With r2SCAN+rVV10, we obtain for KGd2CuSe4 (space group #63) a slope of Eg versus pressure of -31.8 meV/GPa, a computed derivative of the band gap with respect to ln V of 1.58 eV, a computed derivative of the smallest direct gap with respect to ln V of 1.07 eV, a d(log moment)/d(log volume) of 0.01 and a K of 49.7 GPa.
With r2SCAN+rVV10, we obtain for CaZn(TeO3)2 (space group #15) a slope of Eg versus pressure of -202 meV/GPa, a computed derivative of the band gap with respect to ln V of 4.91 eV, a computed derivative of the smallest direct gap with respect to ln V of 4.74 eV and a K of 24.3 GPa.
Calculations on Sr2La2O5 (space group Cmce) with r2SCAN meta-GGA yield a slope of Eg versus pressure of 7.8 meV/GPa, a computed derivative of the band gap with respect to ln V of -0.86 eV, a computed derivative of the smallest direct gap with respect to ln V of -0.95 eV and a K of 109 GPa.
Calculations on CuTaSe3 (space group #62) with r2SCAN meta-GGA yield a slope of Eg versus pressure of -19.0 meV/GPa, a computed derivative of the band gap with respect to ln V of 0.81 eV, a computed derivative of the smallest direct gap with respect to ln V of 0.79 eV and a K of 42.9 GPa.
With r2SCAN meta-GGA, we obtain for Rb3CdB5O10 (space group #14) a slope of Eg versus pressure of 119 meV/GPa, a computed derivative of the band gap with respect to ln V of -3.60 eV, a computed derivative of the smallest direct gap with respect to ln V of -3.41 eV and a K of 30.2 GPa.
Calculations on EuLu2O4 (space group #62) with r2SCAN meta-GGA yield a slope of Eg versus pressure of -17.9 meV/GPa, a computed derivative of the band gap with respect to ln V of 2.37 eV, a computed derivative of the smallest direct gap with respect to ln V of 2.37 eV, a d(log moment)/d(log volume) of 0.03 and a K of 133 GPa.
With r2SCAN+rVV10, we obtain for SnSbAsSe (space group #160) a slope of Eg versus pressure of -445 meV/GPa, a computed derivative of the band gap with respect to ln V of 5.59 eV and a K of 12.6 GPa.
Calculations on LaRuO4F (space group #12) with r2SCAN meta-GGA yield a slope of Eg versus pressure of 11.6 meV/GPa, a computed derivative of the band gap with respect to ln V of -0.56 eV, a computed derivative of the smallest direct gap with respect to ln V of -0.53 eV, a d(log moment)/d(log volume) of -0.01 and a K of 48.0 GPa.
With r2SCAN meta-GGA, we obtain for quartz-type boron arsenate a slope of Eg versus pressure of 43.0 meV/GPa, a computed derivative of the band gap with respect to ln V of -3.68 eV, a computed derivative of the smallest direct gap with respect to ln V of -4.23 eV and a K of 85.5 GPa. When BAsO4 (I-4) is measured, the bulk modulus is 49 GPa (powder, high-pressure X-ray diffraction).
Calculations on CdAs (space group Pbca) with r2SCAN meta-GGA yield a slope of Eg versus pressure of 18.7 meV/GPa, a computed derivative of the band gap with respect to ln V of -1.09 eV, a computed derivative of the smallest direct gap with respect to ln V of -2.26 eV and a K of 58.2 GPa.
With r2SCAN meta-GGA, we obtain for InNbB2O6 (space group #31) a slope of Eg versus pressure of -65.8 meV/GPa, a computed derivative of the band gap with respect to ln V of 2.57 eV, a computed derivative of the smallest direct gap with respect to ln V of 2.57 eV and a K of 39.0 GPa.
With r2SCAN+rVV10, we obtain for Bi3SbS6 (space group #11) a slope of Eg versus pressure of 20.5 meV/GPa, a computed derivative of the band gap with respect to ln V of -0.66 eV, a computed derivative of the smallest direct gap with respect to ln V of -0.11 eV and a K of 32.4 GPa.
Calculations on BaLa2In2Se7 (space group #55) with r2SCAN+rVV10 yield a slope of Eg versus pressure of -24.7 meV/GPa, a computed derivative of the band gap with respect to ln V of 1.29 eV, a computed derivative of the smallest direct gap with respect to ln V of 1.29 eV and a K of 52.1 GPa.
With r2SCAN meta-GGA, we obtain for Ba4GaSbO8 (space group Cmmm) a slope of Eg versus pressure of 49.1 meV/GPa, a computed derivative of the band gap with respect to ln V of -4.84 eV, a computed derivative of the smallest direct gap with respect to ln V of -4.84 eV and a K of 98.7 GPa.
Calculations on Tl10Hg3Cl16 (space group #87) with r2SCAN+rVV10 yield a slope of Eg versus pressure of -167 meV/GPa, a computed derivative of the band gap with respect to ln V of 3.76 eV, a computed derivative of the smallest direct gap with respect to ln V of 3.76 eV and a K of 22.6 GPa.
Calculations on Bi2CdO4 (space group #141) with r2SCAN meta-GGA yield a slope of Eg versus pressure of -72.3 meV/GPa, a computed derivative of the band gap with respect to ln V of 2.36 eV, a computed derivative of the smallest direct gap with respect to ln V of 2.24 eV and a K of 32.7 GPa.